DFT results

According to hybrid DFT (HSE06), Cu2HfTe4Tl2 in C222 has a calculated Eg of 1.21 eV.
At the Boltzmann equation in PET-MAD, on a structure that the potential relaxed and DFT didn't level, layered LiCoO2 in R-3m (temperature: 300) shows a ratio of coherences' conductivity κC to total lattice thermal conductivity at 300 K (Boltzmann equation, machine-learned force field) of 1 %, a fractional four-phonon scattering rate Γ4/Γ_tot of heat-carrying phonons at 300 K from the Boltzmann transport equation (BTE) using an ML interatomic potential of 15 % and a phonon MFP at 50% of cumulative κL at 300 K from the Boltzmann transport equation with an MLIP of 22.6 nm.
At the DFT (r2SCAN) level, F4K2OTe in Cmcm shows a ρ_calc of 3.53 g/cm³, a formation energy ΔEcp relative to the most competing phases of 9 meV atom⁻¹ and a cohesive energy of 3.74 eV/atom.
According to derived from HSE06 and from r²SCAN's bands with HSE06's correction to the gap (with spin-orbit coupling), AlBr3CaTe in P3m1 (temperature: 300, carriers: holes, doping: 19) has a calculated band gap including spin-orbit coupling of 3.23 eV.
At the DFT (r2SCAN) level, rhombohedral Al4C3 in R-3m shows an average volume per atom of 11.5 Å³ per atom. As measured, it has a volume of 11.42 Å³/atom (diffraction).
At the the Wannier-Mott model (on r²SCAN's masses and permittivity) level, NaMgSb in Pnma shows a Wannier exciton Bohr radius aX of 37.0 Å and an exciton binding energy Eb (Wannier–Mott model) of 0.023 eV.
According to r²SCAN+rVV10, CdNa6Te4 in P-42m has a hydrostatic piezoelectric coefficient dh of 0.0 pC/N, a largest shear component of the piezoelectric tensor dij of 6.3 pC/N and a maximum thickness-shear electromechanical coupling coefficient k² of 0.5 %.
At the DFT (r2SCAN) level, AlBBaF2O3 in P63/m shows a ρ_calc of 4.47 g/cm³, a formation energy ΔEcp relative to the most competing phases of -21 meV atom⁻¹ and a cohesive energy of 6.21 eV/atom.
According to DFT (r2SCAN), Al3B4O12Tl in R32 (temperature: 300) has a largest principal value of the r2SCAN BTE lattice thermal conductivity tensor at 300 K of 9.85 W/(m K), a direction-averaged phonon thermal conductivity of the isotopically pure crystal at 300 K from the Boltzmann transport equation with r2SCAN of 9.76 W/(m K), a four-phonon contribution to the total scattering rate of heat-carrying phonons at 300 K (BTE, r2SCAN) of 4 %, a phonon mean free path at which the normalized cumulative κL reaches 0.5 (BTE with r2SCAN, T = 300 K) of 21.5 nm, an aa component of the lattice thermal conductivity tensor at 300 K (BTE with r2SCAN force constants) of 9.62 W/(m K) and a lattice thermal conductivity along the b axis at 300 K (BTE, r2SCAN) of 9.62 W/(m K).
At the DFT (r2SCAN) level, FeO2 in Ima2 shows an average volume per atom of 18.8 Å³ per atom. Measurements on FeO2 (P1) find a volume of 14.21 Å³/atom (diffraction).
According to the Bethe-Salpeter equation (on r²SCAN's bands), Br2Sn in Pnma has a BSE binding energy of the lowest singlet exciton of 0.346 eV, a splitting between the lowest singlet and the lowest bright exciton of 65 meV, a total oscillator strength f_tot of the first bright exciton of 0.93 per nm³ and an exciton singlet–triplet splitting of 215.0 meV.
At the DFT (r2SCAN) level, InLiTl in P4mm shows a magnetization M of 0.00 μB/atom.
According to anisotropic Eliashberg theory in PBEsol, ZrOsP in P-62m has a superconducting transition temperature from anisotropic Eliashberg theory of 17.4 K. Experiment gives it a superconducting temperature of 7.4 K (C22 (Fe2P type)).
According to r²SCAN+D4, Ga3GeS3 in R-3m has an electron effective mass of 0.30 m₀.
At the r²SCAN with spin-orbit coupling level, Cs2MgO6Te2 in R-3m shows a r2SCAN spin splitting at the valence band maximum of 0.000 meV, a valence-band-edge Rashba constant calculated with r²SCAN of 0.00 eV Å, a spin splitting at the bottom of the conduction band with the r2SCAN meta-GGA of 0.000 meV, a Rashba coupling strength αR at the bottom of the conduction band in r2SCAN of 0.00 eV Å and a valley splitting energy at the top of the valence band with the r2SCAN meta-GGA of 0.000 meV.
According to r²SCAN+rVV10, InAsO4 in I-4 has a ΔHf of -1.47 eV/atom. Experimentally, InAsO4 (phase not stated) has a formation enthalpy of -233.8 kcal/mol (298 K).
According to DFT (r2SCAN), MoRh2Tc in Pmm2 has a ρ_calc of 11.74 g/cm³, a cohesive energy of 5.92 eV/atom and a N(EF) of 0.547 per eV per atom.
At the r²SCAN+rVV10 level, AuNa3Sr in Pmmn shows a ρ_calc of 3.43 g/cm³, a formation energy ΔEcp relative to the most competing phases of 17 meV atom⁻¹, a cohesive energy of 2.13 eV/atom and a N(EF) of 0.50 per eV per atom.
According to an independent-particle absorption spectrum (r²SCAN+rVV10, shifted to HSE06's gap), Hf(CN2)2 in C2/c (gap: HSE06, wavelength: 589, thickness: 500) has a calculated blueshift of the optical absorption onset from the electronic band gap of 0.41 eV, a refractive index at a wavelength of 589 nm of 2.14 and an optical anisotropy Δn (589 nm) of 0.922.
According to hybrid DFT (HSE06), C2O2Tl in Fmmm has a calculated Eg of 3.26 eV.
At the DFT (r2SCAN) level, H3Na3O2 in Cm shows a low-frequency dielectric constant of 10.6.
At the r²SCAN+rVV10 level, Li4CuCl5 in C2/c shows a ΔHf of -1.79 eV/atom.
At the DFT (r2SCAN) level, BaGaOSb in Pmn21 (no spin) shows a calculated Eg of 1.29 eV.
According to r²SCAN+rVV10, As3KMn4 in R-3m has a maximum local magnetic moment of 4.09 μB, a magnetic polarization J of 0.00 T and a FM stabilisation energy against the most favourable competing order of -311 meV per magnetic atom.